Calculated properties

1. AgAs2Cs5 (space group R-3m, no. 166): PBEsol+D3(BJ) theoretical lowest direct bandgap 1.237 eV
2. K4NiPdS4 (space group C2/m, no. 12), under biaxial strain of -3.6% in the (001) plane, other dimensions fixed: HSE06 theoretical lowest direct bandgap 2.909 eV, strain energy per atom 17.22 meV/atom, average in-plane normal stress (+ tensile, − compressive) -3.384 GPa
3. AlBaCuF6 (space group P312, no. 149), pressure: 1.5 GPa: GW (G₀W₀@HSE06) theoretical lowest direct bandgap 5.338 eV
4. Cu2O4ScY (space group P-3m1, no. 164), under biaxial strain of -1.2% in the (0001) plane: HSE06 theoretical lowest direct bandgap 3.996 eV
5. C38H40Cl6N6O2S2 (space group P-1, no. 2), pressure: 1 GPa: r²SCAN+D3(BJ) theoretical lowest direct bandgap 0.688 eV
6. CuNbO3 (space group C2/m), +4.5% uniaxial strain along [100]: r2SCAN theoretical lowest direct bandgap 1.256 eV [measured: unstrained CuNbO3 (C2/m): smallest direct gap 2.09 eV (powder, diffuse reflectance)]
7. silver metaphosphate (AgPO3) (space group R-3, no. 148): revTPSS theoretical lowest direct bandgap 1.204 eV
8. CaSc2O4 (space group Pnma), at 5 GPa: HSE06 theoretical lowest direct bandgap 5.211 eV
9. arsenic monoselenide (AsSe) (space group P21/c, no. 14), uniaxially strained by +1% along [010]: SCAN0 theoretical lowest direct bandgap 2.965 eV
10. GaInPSb (space group P2221, no. 17), at the lattice parameters of InAlPSb: HSE06 theoretical lowest direct bandgap 0.443 eV
11. chalcopyrite-type zinc silicon phosphide, under biaxial strain of -1.6% in the (001) plane: r²SCAN50 theoretical lowest direct bandgap 4.258 eV [measured: unstrained ZnSiP2 (I-42d): smallest direct gap 2.96 eV (298 K)]
12. Mg2Ge2SbPAs2 (space group P1): HSE06 theoretical lowest direct bandgap 1.362 eV
13. Li2Se3Sn2 (space group C2/m, no. 12): sX-LDA (remark: doubtful: the gap is so narrow that the bands may be crossed or inverted) theoretical lowest direct bandgap 0.670 eV
14. NaNbS2 (space group P-6m2, no. 187): HISS+SOC theoretical lowest direct bandgap 1.764 eV
15. As2CdLaLi (space group P3m1, no. 156), under biaxial strain of -1.5% in the (0001) plane: PBEsol theoretical lowest direct bandgap 1.020 eV
16. YHfNO2 (space group I212121): HSE06 theoretical lowest direct bandgap 4.249 eV, directionally averaged hole effective mass (harmonic mean) 0.964 m_e
17. 4H-zinc sulfide (space group P63mc, no. 186), under biaxial strain of +1% in the (11-20) plane, other dimensions fixed: HSE06 theoretical lowest direct bandgap 3.239 eV, median energy of optical excitations 7.613 eV, average in-plane normal stress (+ tensile, − compressive) 1.650 GPa [measured: unstrained ZnS (4H, P63mc): band gap 3.85 eV]
18. krypton (Kr) (space group Fm-3m, no. 225), pressure: 1 GPa: HSE06+D3 theoretical lowest direct bandgap 8.755 eV, directionally averaged hole effective mass (harmonic mean) 1.708 m_e [measured: Kr (solid, Fm-3m) at ambient pressure: band gap 11.6 eV (single crystal)]
19. MoS4Sr (space group I41/amd, no. 141), under biaxial strain of +3% in the (001) plane: TASK theoretical lowest direct bandgap 1.897 eV
20. AlCoMnTa (space group F-43m, no. 216): GAM (remark: doubtful: the gap is so narrow that the bands may be crossed or inverted) theoretical lowest direct bandgap 0.076 eV
21. La4SSe5 (space group Immm, no. 71): HSE06 theoretical lowest direct bandgap 1.476 eV
22. Ba2O6SeZn (space group R-3m, no. 166), at the lattice parameters of Ba2ZnTeO6: HSE06 theoretical lowest direct bandgap 2.585 eV
23. C2H2N2Se (space group Pnma, no. 62): HSE06+D3(BJ) theoretical lowest direct bandgap 2.623 eV, directionally averaged hole effective mass (harmonic mean) 3.023 m_e
24. YbOCl (space group R-3m), -1% uniaxial strain along [11-20]: HSE06+D3 (remark: 4f levels left out) theoretical lowest direct bandgap 6.504 eV, directionally averaged hole effective mass (harmonic mean) 2.020 m_e, strain energy per atom 0.743 meV/atom, uniaxial stress (tension positive) -1.281 GPa